r²SCAN run on GeSiO4 (C2221), neutral Si vacancy, 24-atom cell (remark: doubtful) finished: largest local magnetic moment (spin contribution) = 0.853 Bohr magnetons
rSCAN run on ilmenite-type TiCoO3 finished: largest local magnetic moment (spin contribution) = 2.656 Bohr magnetons; vs experiment: ordered moment = 3.08 μB (for Co, at 1.5 K, by neutron diffraction, on a powder)
r²SCAN+rVV10 run on monoclinic manganese(II) bromide (C2/m) finished: largest local magnetic moment (spin contribution) = 4.494 Bohr magnetons; vs experiment: MnBr2 (trigonal, P-3m1): ordered moment = 5 μB (for Mn, 1.35 K)
r²SCAN run on orthorhombic MgCoGeO4 (Imma) finished: largest local magnetic moment (spin contribution) = 2.427 Bohr magnetons
LDA run on Mn2V2O7 (C2/m) finished: largest local magnetic moment (spin contribution) = 3.902 Bohr magnetons; vs experiment: Mn2V2O7 (alpha, triclinic, P-1): ordered moment = 5.19 μB (single crystal, for Mn, 4 K, single-crystal neutron diffraction refinement)
optB88-vdW run on rhombohedral MnBi2Te4 (R-3m) finished: largest local magnetic moment (spin contribution) = 4.357 Bohr magnetons; vs experiment: ordered moment = 4.04 μB (for Mn, 10 K, neutron powder diffraction)
PBEsol run on CoNiAl2O6 (R3) finished: largest local magnetic moment (spin contribution) = 0.873 Bohr magnetons, mixing enthalpy with respect to R-3 CoAlO3 and R-3 NiAlO3 = -2.402 meV atom⁻¹
PBE run on CoAl2O4 (Fd-3m) finished: largest local magnetic moment (spin contribution) = 2.667 Bohr magnetons; vs experiment: ordered moment = 1.9 μB (spinel, for Co, collinear, along [001])
HSE06 run on trigonal MnHgSeTe(11-20) surface (P3m1), 4.4 Å slab (remark: not the ground state) finished: largest local magnetic moment (spin contribution) = 4.485 Bohr magnetons
PBE run on tetragonal zinc thiochromite (I4_1/amd) finished: largest local magnetic moment (spin contribution) = 2.893 Bohr magnetons
LDA run on MnBiSbTe4, 2D sheet finished: largest local magnetic moment (spin contribution) = 3.977 Bohr magnetons
optB88-vdW run on monoclinic Ti2Cl3Br3 (Cm), 2D sheet, layer count 1 finished: largest local magnetic moment (spin contribution) = 0.892 Bohr magnetons
PBEsol run on monoclinic chromium(II) bromide (C2/m), 2D sheet, 4 monolayers (remark: not the ground state) finished: largest local magnetic moment (spin contribution) = 3.430 Bohr magnetons
PBEsol run on EuGaAl2As (P3m1), (11-20) surface, 4.2 Å film finished: largest local magnetic moment (spin contribution) = 6.761 Bohr magnetons
LDA run on rhombohedral chromium silicon telluride (R-3), 2D sheet, 3 monolayers finished: largest local magnetic moment (spin contribution) = 3.568 Bohr magnetons
PBE run on tetragonal VTaO4 (I-4m2) finished: largest local magnetic moment (spin contribution) = 1.823 Bohr magnetons
HSE06 run on orthorhombic HFeO2 (Pmn2_1) finished: largest local magnetic moment (spin contribution) = 0.896 Bohr magnetons; vs experiment: HFeO2 (α (goethite), Pnma): ordered moment = 4 μB (for Fe)
PBE run on monoclinic LaYTa2O8 (P2), Cl_O (site 1 of 4), 12.5% Cl-doped (remark: doubtful) finished: largest local magnetic moment (spin contribution) = 0.598 Bohr magnetons
PBEsol run on ilmenite-type lithium niobate (R-3), Nb_Li (q = 0), supercell size: 40 atoms (remark: doubtful) finished: largest local magnetic moment (spin contribution) = 0.408 Bohr magnetons
PBE run on TiAl3O6 (R3) finished: largest local magnetic moment (spin contribution) = 0.782 Bohr magnetons
PBEsol run on orthorhombic MgMn3F8 (Immm), O_i (q = 0), supercell size: 24 atoms (remark: doubtful: differences from other cells or methods may come from unequal k-meshes, smearings or other settings) finished: largest local magnetic moment (spin contribution) = 3.739 Bohr magnetons
mBJ run on tetragonal ZrSi5N8 (I-4), Bi_Si (site 1 of 2), 1-in-10 replacement finished: largest local magnetic moment (spin contribution) = 0.221 Bohr magnetons
vdW-DF run on brucite-type H2FeO2 finished: largest local magnetic moment (spin contribution) = 3.659 Bohr magnetons; vs experiment: ordered moment = 3.5 μB (for Fe, 10 K, neutron powder diffraction)
mBJ run on MnO2 (P42nm) finished: largest local magnetic moment (spin contribution) = 2.522 Bohr magnetons; vs experiment: MnO2 (P42/mnm): ordered moment = 2.34 μB (for Mn)
r²SCAN run on monoclinic MgMnO2 (C2/m) finished: largest local magnetic moment (spin contribution) = 4.483 Bohr magnetons
PW91 run on rhombohedral Sr2ScRuO6 (R-3) finished: largest local magnetic moment (spin contribution) = 1.730 Bohr magnetons; vs experiment: Sr2ScRuO6 (P21/c): ordered moment = 1.97 μB (for Ru, 3 K, neutron powder diffraction)
PBE+U run on orthorhombic iron(III) tantalate (Cmcm) finished: largest local magnetic moment (spin contribution) = 4.242 Bohr magnetons; vs experiment: FeTaO4 (P42/mnm): ordered moment = 2.96 μB (for Fe, 77 K)
PBE+U run on CoF3 (R-3c), (10-10) surface, 7.4 Å film (remark: not the ground state) finished: largest local magnetic moment (spin contribution) = 3.226 Bohr magnetons
LDA+U run on orthorhombic InCr3O4Cl4 (Pmm2), 2D sheet, layer count 1 finished: largest local magnetic moment (spin contribution) = 2.980 Bohr magnetons
PBE run on tetragonal perovskite lead titanate, N_O (2-fold site), 1-in-18 replacement (remark: doubtful) finished: largest local magnetic moment (spin contribution) = 0.522 Bohr magnetons
LDA run on TiCrV2O8 (C2/m) finished: largest local magnetic moment (spin contribution) = 2.202 Bohr magnetons
HSE06 run on trigonal TaCrN2 (P3m1) finished: largest local magnetic moment (spin contribution) = 2.493 Bohr magnetons